DFT results

When Hf1 S8 Sn3 (I$\bar{4}$2m) is calculated with r²SCAN, the formation energy from the elements is -0.6 eV per atom.
We ran r²SCAN on Li2SbNbO6 (P4/m) (remark: doubtful) and found that its hole conductivity effective mass (directional harmonic mean) is 1.541 mₑ.
We ran GGA-PBE on C1 Ge3 (P3m1) (+1.6% (0001) biaxial strain) and found that its volume is 18 Å^3/atom.
We ran GGA-PBE on Sn₃SSeTe (P3m1) (on the lattice of Pb3SSeTe) and found that its computed E$_{gap}$ is 0.2 eV.
When Ag1 Li1 Se1 (P4/nmm) (-2% (001) biaxial strain) is calculated with GGA-PBEsol (remark: doubtful: the k-mesh, or the interpolation on it, may be too coarse), the volume is 17 Å^3/atom.
When Pt1 S4 Sn1 (P$\bar{3}$m1) (+1% (0001) biaxial strain) is calculated with PBE+D3(BJ), the energy relative to the unstrained structure is 2.170 meV/atom and the direction-averaged in-plane stress σ$_{ip}$ (positive for tension) is 1.733 GPa.
When CaAl2S4 (Fd-3m) is calculated with HSE06@PBE, the computed E$_{gap}$ is 3.5 eV. Experiment gives CaAl2S4 (Fddd) an optical gap of 4.83 eV (at 13 K, by optical absorption, on a single crystal).
We ran PET-OMat-S (machine-learned potential) on Bi1 Cr2 O6 Y1 (R3) and found that its bulk modulus is 148 GPa.
When Ag1 Cl1 P1 Sb1 (Pm) (at 1.5 gigapascals) is calculated with PBEsol+D3(BJ), the density of states N(E) averaged over approximately E$_{F}$ ± 0.2 eV is 0.196 states/eV per atom.
We ran DFT-LDA on Mo2 S1 Se1 Te2 (Cm) (remark: doubtful: the k-points may have missed a band edge, or a crossing of bands) and found that its CBM effective mass is 0.76 mₑ.
When Mo4S7Se (Pm) (-4.5% biaxial strain in the (001) plane, other dimensions held) is calculated with GGA-PBE, the computed E$_{gap}$ is 0.8 eV.
We ran GGA-PBEsol on TaNb3O8 (P2/m) and found that its volume is 12 Å^3/atom.
When Al2 As1 P1 (R3m) is calculated with GFN1-xTB (tight binding) (remark: without LO-TO splitting), the highest phonon wavenumber at q = 0 (without LO–TO splitting) is 393 1/cm.
We ran GGA-PBEsol on Ca1 O6 Pb1 Ti2 (P4/mmm) (at 4 gigapascals) and found that its computed lowest direct band-gap energy E$_{dir}$ is 2.134 eV.
We ran HSE on Al2 La1 O6 Y1 (I$\bar{4}$2m) (uniaxial strain ∥ [100]: +1.6%, transverse dimensions constant) and found that its computed E$_{gap}$ is 5.2 eV.
When vacancy-ordered double perovskite rubidium hexabromostannate(IV) (at 3 gigapascals) is calculated with GGA-PBEsol (remark: doubtful), the low-frequency dielectric constant is 7.